DFT results

According to r²SCAN, the Sr$_6$Ga$_2$O$_8$(NH$_2$)F(1 1 0) surface (C2) has a surface energy of 0.83 J/m2.

According to r2SCAN+rVV10, Bi$_6$Nb$_5$Se$_{16}$ (Cm) has a volume of 23.6 Å³/atom.

At the r2SCAN+rVV10 level, AgCd4InTe2Se4 (C2) shows a bulk modulus of 49 GPa.

At the r2SCAN+rVV10 level, B2 AgCd shows a density of 9.98 g/cm³, a cohesive energy of 2.32 eV/atom and a states at Fermi level of 0.247 per eV per atom.

At the r²SCAN level, the Cu$_3$SeI$_2$(1 4 1) surface (Imm2) shows a surface energy of 0.20 J/m2.

At the HSE level, Mg3VS4 (R-3m) shows a calculated least direct gap of 3.16 eV.

At the r²SCAN level, CsCa$_2$W$_2$ReO$_{12}$ (C2/c) shows a density of 5.85 g/cm³, an energy above competing phases of 43 meV/atom and a cohesive energy of 6.03 eV/atom.

At the r2SCAN0 level, LaTaO4 (P2/c) shows a volume of 13.6 Å³/atom. Experimentally, LaTaO4 (Cmc21) has a volume of 13.63 Å³/atom (diffraction).

According to HSE, Ba$_3$Ge$_2$Po$_6$ (R-3c) has a net magnetic moment of 0.00 μB/atom.

At the r²SCAN level, GdGaAl$_{22}$Ge$_6$O$_{48}$ (P1) shows a Young's modulus of 260 GPa.

At the HSE level, Si$_2$O$_3$Te (P2$_1$) shows a calculated band gap of 3.97 eV.

According to HSE, orthorhombic CaGe$_2$O$_5$ has a volume of 10.9 Å³/atom. In the lab, CaGe2O5 (P1) shows a volume of 11.28 Å³/atom (diffraction).